Simulation summary

* Gd2Si2O7 in P-1: HSE06 calculated direct gap Eg^dir 6.50 eV, calculated energy gap including spin-orbit interaction 6.25 eV
* NaSr2Mg2O2F5 in I4/mmm: HSE06 calculated direct gap Eg^dir 5.74 eV
* SrSO4 in I41/amd: HSE06 calculated direct gap Eg^dir 7.59 eV, crystallographic density Dx 3.58 g/cc, formation energy ΔEcp relative to the most competing phases 39 meV atom⁻¹ [experiment: SrSO4 (celestine, Pnma): density = 4 g/cm³]
* BaGd3YSi3O13 in P63: HSE06 calculated direct gap Eg^dir 6.39 eV
* Y2SiO4Te in Pbcm: HSE06 calculated direct gap Eg^dir 2.78 eV
* BaCaZn2Ga2O7 in Pna21: HSE06 calculated direct gap Eg^dir 4.04 eV
* Ba3BN3 in P4/mmm: r2SCAN calculated direct gap Eg^dir 0.85 eV
* HgGaS2Cl in Cmc21: HSE06 calculated direct gap Eg^dir 2.22 eV
* Be3ScN3 in R-3: HSE06 calculated direct gap Eg^dir 3.85 eV
* Cr2Ge3O12 in P21/c: HSE06 calculated direct gap Eg^dir 1.93 eV, calculated energy gap including spin-orbit interaction 1.58 eV
* Mg2PdO4 in Cm: HSE06 calculated direct gap Eg^dir 2.15 eV, calculated energy gap including spin-orbit interaction 1.90 eV
* Na2ZnGeO4 in Pc: HSE06 calculated direct gap Eg^dir 4.61 eV, calculated energy gap including spin-orbit interaction 4.54 eV
* Gd15TiO24 in C2: HSE06 calculated direct gap Eg^dir 2.48 eV, calculated energy gap including spin-orbit interaction 2.33 eV
* orthorhombic CaHfO3 in Pnma: HSE06 calculated direct gap Eg^dir 6.15 eV, calculated energy gap including spin-orbit interaction 6.09 eV
* RaB2O4 in R-3: HSE06 calculated direct gap Eg^dir 5.96 eV
* LiInOF2 in Pnma: HSE06 calculated direct gap Eg^dir 4.61 eV
* Bi2V4O13 in Cmc21: HSE06 calculated direct gap Eg^dir 2.49 eV, calculated energy gap including spin-orbit interaction 2.35 eV
* Cs2NaYH3F3 in R-3m: HSE06 calculated direct gap Eg^dir 4.18 eV, calculated energy gap including spin-orbit interaction 4.18 eV
* ZrSnS3 in Pnma: r2SCAN+rVV10 calculated direct gap Eg^dir 1.13 eV [experiment: band gap = 1.21 eV (powder, optical measurement)]
* GaAlSeS2 in P3c1: HSE06 calculated direct gap Eg^dir 3.41 eV
* Cs3YAs2 in Ibam: HSE06 calculated direct gap Eg^dir 1.21 eV, calculated energy gap including spin-orbit interaction 1.21 eV
* 3R-CuGaO2: HSEsol calculated direct gap Eg^dir 3.92 eV, calculated energy gap including spin-orbit interaction 2.55 eV, crystallographic density Dx 6.43 g/cc, formation energy ΔEcp relative to the most competing phases -29 meV atom⁻¹ [experiment: band gap = 2.55 eV (powder, optical absorption), density = 6.034 g/cm³ (X-ray); CuGaO2 (Pna21): band gap = 1.47 eV (powder, diffuse reflectance absorption edge)]
* SrLaMgTaO6 in P21: HSE06 calculated direct gap Eg^dir 5.92 eV
* AgHIF in Cmc21: HSE06 calculated direct gap Eg^dir 2.96 eV, calculated energy gap including spin-orbit interaction 2.70 eV
* Al3CrVSiO12 in P-1: HSE06 calculated direct gap Eg^dir 2.63 eV
* ZnSbAsO6 in P42nm: HSE06 calculated direct gap Eg^dir 2.56 eV, calculated energy gap including spin-orbit interaction 2.56 eV
* Ti2GeO6 in Cc: r2SCAN calculated direct gap Eg^dir 3.87 eV
* BaPbSe2 in Fd-3m: HSE06 calculated direct gap Eg^dir 2.64 eV
* WMo2Fe3Ge3 in P3m1: HSE06 calculated direct gap Eg^dir 0.84 eV, calculated energy gap including spin-orbit interaction 0.61 eV
* CaSm4CdNi2O12 in P-1: HSE06 (remark: 4f levels left out) calculated direct gap Eg^dir 2.59 eV, calculated energy gap including spin-orbit interaction 2.42 eV
* Föppl-structure Li2O2: HSE06 calculated direct gap Eg^dir 4.44 eV [experiment: optical gap = 3.0 eV (powder, 295 K, UV/Vis diffuse reflectance)]
* K3SnPo3 in P21/c: r2SCAN+rVV10 calculated direct gap Eg^dir 1.22 eV